Simulation summary

According to hybrid DFT (HSE06), the point defect Sb_Te in AuCuTeSe₃ (space group #11) (substitution level 1/4) has a calculated maximum bandgap in the neighbourhood of the Fermi energy of 0.224 eV and a calculated E_LUMO − E_HOMO of 0.000 eV.
Experimentally, LiO (P63/mmc) has an optical gap of 3.0 eV (powder, 295 K, UV/Vis diffuse reflectance). According to PBEsol+U+D3(BJ), Föppl-structure LiO has a calculated maximum bandgap in the neighbourhood of the Fermi energy of 2.019 eV and a calculated E_LUMO − E_HOMO of 2.019 eV.
In the lab, undoped Sr2SnO4 (Cmce) shows an optical gap of 4.6 eV (roughly, at an unstated temperature, by optical absorption). According to hybrid DFT (HSE06), the neutral point defect V_Sn in Sr₂SnO₄ (space group #55) (28 atoms/cell) has a calculated maximum bandgap in the neighbourhood of the Fermi energy of 1.597 eV, a calculated E_LUMO − E_HOMO of 1.466 eV, a total spin magnetic moment of the cell of 4 μ_B and a largest atomic spin magnetic moment of 0.895 μ_B.
At the hybrid DFT (HSE06) level, the neutral point defect As_Sb (site 2 of 3) in Al₅As₂Sb₃ (space group #160) (40 atoms/cell) shows a calculated maximum bandgap in the neighbourhood of the Fermi energy of 1.287 eV and a calculated E_LUMO − E_HOMO of 1.287 eV.
According to hybrid DFT (HSE06), Ba substituting for Cs in CsYMnBr6 (space group P312) (1 in 6) has a calculated maximum bandgap in the neighbourhood of the Fermi energy of 4.543 eV, a calculated E_LUMO − E_HOMO of 0.132 eV, a total spin magnetic moment of the cell of 31 μ_B and a largest atomic spin magnetic moment of 4.687 μ_B.
At the DFT-LDA level, the point defect P_S (site 4 of 5) in Hg₂Zn₆S₅Se₃ (space group #156) (substitution level 1/15) shows a calculated maximum bandgap in the neighbourhood of the Fermi energy of 0.272 eV and a calculated E_LUMO − E_HOMO of 0.000 eV.
At the LC-ωPBE level, the neutral point defect V_Se (site 2 of 2) in AsSeS (space group #1) (36 atoms/cell) shows a calculated maximum bandgap in the neighbourhood of the Fermi energy of 7.076 eV and a calculated E_LUMO − E_HOMO of 7.076 eV.
At the DSH level, Rb3TaS2Se2 (space group Fmm2) shows a calculated maximum bandgap in the neighbourhood of the Fermi energy of 4.495 eV and a calculated E_LUMO − E_HOMO of 4.495 eV.
According to HSEsol, the point defect Fe_Ge in Ti₂GeO₆ (space group #15) (substitution level 1/4) has a calculated maximum bandgap in the neighbourhood of the Fermi energy of 2.757 eV, a calculated E_LUMO − E_HOMO of 2.757 eV, a total spin magnetic moment of the cell of 4 μ_B and a largest atomic spin magnetic moment of 3.101 μ_B.
At the HISS level, the point defect C_O (3-fold site) in lakargiite (CaZrO₃) (substitution level 1/24) shows a calculated maximum bandgap in the neighbourhood of the Fermi energy of 2.664 eV, a calculated E_LUMO − E_HOMO of 2.664 eV, a total spin magnetic moment of the cell of 2 μ_B and a largest atomic spin magnetic moment of 1.210 μ_B.
When undoped MgTiO3 (R-3) is measured, the band gap is 3.7 eV (298 K). At the DFT (PBEsol) level, the point defect As_Ti in LiNbO3-type MgTiO₃ (space group #161) (substitution level 1/8) shows a calculated maximum bandgap in the neighbourhood of the Fermi energy of 1.922 eV and a calculated E_LUMO − E_HOMO of 0.000 eV.
At the DD-RSH-CAM level, a neutral F vacancy in MoZnInF6 (space group P312) (27-atom cell) (remark: doubtful) shows a calculated maximum bandgap in the neighbourhood of the Fermi energy of 3.238 eV.
At the DFT (r2SCAN) level, the point defect Ba_Sr (8-fold site) in Sr₃Sc₂O₆ (space group #139) (substitution level 1/9) shows a calculated maximum bandgap in the neighbourhood of the Fermi energy of 2.764 eV and a calculated E_LUMO − E_HOMO of 2.764 eV.
At the hybrid DFT (HSE06) level, the point defect Ba_Cs (next to 2 Br, 3 Cl and 1 H) in Cs₄HCl₂Br (space group #10) (substitution level 1/16) shows a calculated maximum bandgap in the neighbourhood of the Fermi energy of 3.878 eV and a calculated E_LUMO − E_HOMO of 0.000 eV.
At the MS2 level, the neutral point defect Zr_Hf (next to 3 N and 3 O) in HfZr₂N₂O₃ (space group #8) (32 atoms/cell) shows a calculated maximum bandgap in the neighbourhood of the Fermi energy of 3.150 eV and a calculated E_LUMO − E_HOMO of 3.150 eV.
According to PBEsol0, ScSeS (space group #2) has a calculated maximum bandgap in the neighbourhood of the Fermi energy of 2.465 eV and a calculated E_LUMO − E_HOMO of 2.465 eV.